Calculated properties

| compound | space group | case | functional | remark | result | measured |
|---|---|---|---|---|---|---|
| Co<sub>2</sub>RuTa | P4/mmm | +3.6% shear, axes [110] and [001] | r²SCAN | - | density of states within about 0.2 eV of the Fermi level 0.904 states/eV per atom; mean Fermi velocity 3.428 10⁵ m/s; energy relative to the unstrained cell 9.535 meV/atom; shear stress 6.673 GPa | - |
| 2H-gallium monophosphide | - | - | vdW-DF-cx | - | lowest optical phonon at the zone centre (negative if imaginary) 70.51 cm⁻¹ | - |
| Ti2Si | R-3m | - | GGA-PBE | - | bulk modulus 101 GPa | - |
| ordered Zr<sub>0.2</sub>Ti<sub>0.8</sub>N | R-3m | uniaxial strain ∥ [0001]: +1% | GGA-PBEsol | - | volume 10 Å³ per atom | - |
| NiAg<sub>2</sub>GeO<sub>4</sub> | Pc | - | PBE+U | - | energy of formation -1.2 eV per atom | - |
| TiSnBa<sub>2</sub>O<sub>6</sub> | P4mm | +4.5% shear, axes [001] and [100] | r²SCAN | - | energy relative to the unstrained cell 9.228 meV/atom; shear stress 4.834 GPa | - |
| beta-dimolybdenum nitride | - | under biaxial strain of -1.5% in the (001) plane | LDA | - | density of states within about 0.2 eV of the Fermi level 0.659 states/eV per atom | - |
| Ba2ZrTiO6 | Fm-3m | - | GGA-PBE | - | volume 14 Å³ per atom | - |
| NiCoGe<sub>4</sub> | R-3m | uniaxial strain ∥ [0001]: -1% | GGA-PBEsol | - | calculated band gap 0.0 eV | - |
| NaAg7O4 | R-3m | - | r²SCAN | - | mean electron mass 1.77 electron masses | - |
| Ti<sub>2</sub>KCP | P4mm | under biaxial strain of -1.5% in the (110) plane | GGA-PBEsol | doubtful | density of states within about 0.2 eV of the Fermi level 0.325 states/eV per atom | - |
| LaScO<sub>3</sub> (lanthanum scandium oxide) | P2/m | - | MACE-MPA-0 (machine-learned potential) | - | volume 14 Å³ per atom | LaScO3 (Pnma): volume = 13.31 Å³/atom (diffraction) |
| Ba2Si | Fm-3m | - | GGA-PBE | - | longitudinal speed of sound in a polycrystal 3.055 km/s; transverse speed of sound in a polycrystal 1.707 km/s; elastic Debye temperature 162.2 K | - |
| Ga2AlAs3 | P3m1 | - | LDA | - | volume 22 Å³ per atom | - |
| Nb<sub>2</sub>Ta<sub>4</sub>N<sub>3</sub> | Cm | biaxially strained by +2% in the (001) plane, cell otherwise fixed | rSCAN | - | density of states within about 0.2 eV of the Fermi level 0.361 states/eV per atom | - |
| B31 nickel monosilicide | - | +1.5% shear, axes [010] and [100] | GGA-PBEsol | - | density of states within about 0.2 eV of the Fermi level 0.264 states/eV per atom; energy relative to the unstrained cell 1.174 meV/atom; shear stress 2.117 GPa | - |
| Re<sub>3</sub>B | Cmcm | uniaxial strain ∥ [100]: -1.6% | GGA-PBE | - | longest distance from Re to its first shell of neighbours 2.242 Å; mean transverse strain 0.523 % | - |
| ordered HfTa<sub>0.5</sub>Nb<sub>0.5</sub>C<sub>2</sub> | P4mm | - | GGA-PBEsol | - | density of states within about 0.4 eV of the Fermi level 0.276 states/eV per atom | - |
| W4S5Se3 | P3m1 | -1.5% biaxial strain in the (0001) plane | vdW-DF-cx | - | calculated band gap 0.8 eV | - |
| RbC<sub>8</sub> (rubidium graphite) | P6/mmm | - | r²SCAN | - | density of states within about 0.2 eV of the Fermi level 0.228 states/eV per atom | - |
| ZnMg<sub>2</sub>O<sub>3</sub> | I4/mmm | under biaxial strain of +0.8% in the (001) plane | GGA-PBEsol | - | lattice constant a 3.020 Å; lattice constant c 12.60 Å; density 4.682 g/cm³; mean distance to the nearest neighbour 2.094 Å; shortest distance from Mg to its first shell of neighbours 2.083 Å; longest distance from Mg to its first shell of neighbours 2.136 Å | - |
| LaBiAl2O6 | I-42m | at 1.5 GPa | r²SCAN | - | volume 11 Å³ per atom | - |
| ordered W<sub>0.5</sub>Mo<sub>0.5</sub>O<sub>3</sub> | - | two-dimensional crystal, -3% in-plane biaxial strain | HSE | doubtful | electron affinity 7.8 eV | - |
| GeTe (germanium(II) telluride) | - | two-dimensional crystal | HSE | - | calculated smallest direct gap 0.991 eV | - |
| Al<sub>3</sub>P<sub>2</sub>As | P3m1 | - | r²SCAN | - | energy of formation -0.7 eV per atom | - |
| gamma-titanium monoaluminide | P4/mmm | - | EAM (force field) | - | bulk modulus 70 GPa | TiAl (γ, P4/mmm): bulk modulus = 110 GPa (298 K) |
| Ti<sub>2</sub>PbBaO<sub>6</sub> | I4mm | - | GGA-PBEsol | doubtful | mean electron mass 0.67 electron masses | - |
| ordered Ga<sub>0.125</sub>Al<sub>0.875</sub> | P4/mmm | - | PET-OMAD-S (machine-learned potential) | - | bulk modulus 79 GPa | - |
| beta-chromium orthophosphate | - | under biaxial strain of +1.5% in the (001) plane | GGA-PBEsol | not the ground state | mean electron mass 1.15 electron masses | - |
| MoTaS<sub>2</sub>Se<sub>2</sub> | P-6m2 | - | PBE+D3(BJ) | - | lattice constant a 3.286 Å; lattice constant c 12.37 Å; density 7.167 g/cm³; mean distance to the nearest neighbour 2.500 Å | - |
| Ni<sub>3</sub>TeP<sub>3</sub>Cl<sub>3</sub> | R3 | uniaxial strain ∥ [0001]: -1.6% | PBE+D3(BJ) | - | volume 19 Å³ per atom | - |
| Co<sub>8</sub>W<sub>2</sub>NbTi | P3m1 | - | PET-OMat-S (machine-learned potential) | - | energy of formation -0.1 eV per atom | - |